{"formula": "tetragonal B2CoMn2 (111)", "sg": "#127", "xc": "r²SCAN", "surface energy per unit area [J/m^2]": 2.99}
{"formula": "orthorhombic MnMoZr (110)", "sg": "#63", "xc": "r²SCAN", "remark": "on (110), with the saddle 0.03 eV below the gas", "r2SCAN E_act for surface dissociation of NH3 (gas-phase initial state) [eV]": 0.00}
{"formula": "antifluorite GeMg2", "sg": "#225", "xc": "G₀W₀@r2SCAN (with r2SCAN's spin-orbit coupling added)", "calculated smallest direct gap from G0W0 with spin-orbit coupling [eV]": 1.91, "calculated minimum direct gap minus fundamental gap from G0W0 with spin-orbit coupling [eV]": 1.23}
{"formula": "α-quartz GeO2", "xc": "r²SCAN", "r2SCAN electronic dielectric constant": 2.94, "measured": "GeO2 (P42/mnm): electronic permittivity = 4.1 (in the basal plane)"}
{"formula": "V5Si4", "sg": "Pnma", "case": "(010) surface", "xc": "r²SCAN", "vacuum work function [eV]": 4.86}
{"formula": "trigonal As4CdO12Pd (10-12)", "sg": "#162", "xc": "r²SCAN", "surface energy per unit area [J/m^2]": 0.95}
{"formula": "tetragonal GeTa3", "sg": "#82", "xc": "LDA", "volume per atom [Å^3/atom]": 16.6}
{"formula": "monoclinic CaGeO3 (10-1)", "sg": "#15", "xc": "r²SCAN", "surface energy per unit area [J/m^2]": 0.69}
{"formula": "tetragonal Cu4Si3Y (101)", "sg": "#123", "xc": "r²SCAN", "surface energy per unit area [J/m^2]": 1.43}
{"formula": "tetragonal Au3Nb2 (001)", "sg": "#139", "xc": "the study of adsorption in HSE06+D4 (starting from r2SCAN's structures)", "ΔE_H* (HSE06+D4) [eV]": -0.81, "ΔE_N* (HSE06+D4) [eV]": -1.46, "hydrogen adsorption energy minus nitrogen adsorption energy using HSE06 with the D4 dispersion correction [eV]": 0.65}
{"formula": "Ag2HgSiTeS3", "sg": "Cm", "case": "interstitial Ni", "xc": "r2SCAN+rVV10, against HSE06's band edges", "donor transition level below the conduction band minimum [eV]": 0.64, "depth of the defect's deepest level from the nearer band edge [eV]": 0.45}
{"formula": "rhombohedral Ni8Ta5 (0001)", "sg": "#166", "case": "spin polarization neglected", "xc": "r²SCAN", "surface energy per unit area [J/m^2]": 2.19}
{"formula": "tetragonal ordered ZnSe0.8S0.2 (312)", "sg": "#82", "xc": "r²SCAN", "surface energy per unit area [J/m^2]": 0.45}
{"formula": "tetragonal S3SiY4", "sg": "#139", "xc": "r2SCAN+rVV10", "calculated density [g/cm^3]": 4.53, "energy relative to competing phases [meV per atom]": -9, "crystal binding energy relative to isolated atoms [eV per atom]": 5.96, "DOS at the Fermi level [per eV per atom]": 0.31}
{"formula": "hexagonal Bi2CoTm6", "sg": "#189", "xc": "r²SCAN", "incompressibility [GPa]": 65}
{"formula": "Ni2PdSb6", "sg": "P-31m", "xc": "r2SCAN+rVV10", "E_form [eV per atom]": -0.23}
{"formula": "cubic BiGdPd (100)", "sg": "#216", "xc": "r²SCAN", "surface energy per unit area [J/m^2]": 1.00}
{"formula": "orthorhombic AlCoSc", "sg": "#63", "xc": "r²SCAN", "net magnetization [Bohr magnetons per atom]": 0.00}
{"formula": "tetragonal BiTl7", "sg": "#139", "xc": "r2SCAN+rVV10", "calculated density [g/cm^3]": 11.51, "energy relative to competing phases [meV per atom]": 1, "crystal binding energy relative to isolated atoms [eV per atom]": 2.39, "DOS at the Fermi level [per eV per atom]": 0.42}
{"formula": "CuHg2Te3", "sg": "Imm2", "xc": "r2SCAN+rVV10", "volume per atom [Å^3/atom]": 30.7}
{"formula": "monoclinic Li8Mg7NiO16Rb8", "sg": "#8", "xc": "r²SCAN", "incompressibility [GPa]": 59}
{"formula": "CsCl-type AlRh (210)", "xc": "r²SCAN", "surface energy per unit area [J/m^2]": 2.36}
{"formula": "cubic Cu4HfTe4", "sg": "#215", "case": "neutral vacancy on the Cu sublattice, Cu-rich chemical potentials", "xc": "r2SCAN+rVV10", "ΔEf [eV]": -0.27}
{"formula": "cubic CuF6Sb", "sg": "#225", "xc": "HSE06", "calculated band gap [eV]": 0.48}
{"formula": "monoclinic AsCa2Rh2", "sg": "#15", "xc": "r²SCAN", "shear modulus [GPa]": 33, "Young's modulus [GPa]": 88}
{"formula": "orthorhombic GaGeMn", "sg": "#71", "xc": "r²SCAN", "maximum local moment m_max [μ_B]": 3.48, "saturation magnetization [T]": 0.00, "unsigned degree of spin polarisation at EF [%]": 0.00, "min(E_non-FM) − EFM [meV per magnetic atom]": -114.4, "measured": "GaGeMn (Cu2Sb type, P4/nmm): ordered moment = 1.66 μB (for Mn, M(I) site); GaGeMn (P4/nmm): saturation magnetisation = 0.417 T (293 K)"}
{"formula": "Ca2GeO4", "sg": "Pnma", "case": "neutral O vacancy, O-rich", "xc": "HSE06", "ΔEf [eV]": 4.26}
{"formula": "orthorhombic GeHfTe3", "sg": "#62", "xc": "HSE06", "calculated min. direct gap [eV]": 0.54, "calculated Eg (with SOC) [eV]": 0.36, "calculated density [g/cm^3]": 6.22, "energy relative to competing phases [meV per atom]": 27}
{"formula": "tetragonal AsAu3S4", "sg": "#121", "xc": "r²SCAN", "E_form [eV per atom]": 0.11}
{"formula": "Tm5Ni2Bi", "sg": "I4/mcm", "xc": "r²SCAN", "remark": "4f moments left out", "net magnetization [Bohr magnetons per atom]": 0.00}
{"formula": "cubic EuGa3Ir", "sg": "#221", "xc": "r²SCAN", "incompressibility [GPa]": 107}
{"formula": "monoclinic AsCuO4", "sg": "#15", "case": "neutral vacancy on the O sublattice", "xc": "r²SCAN", "M_tot(with vacancy) − M_tot(pristine) [μ_B]": 0.00}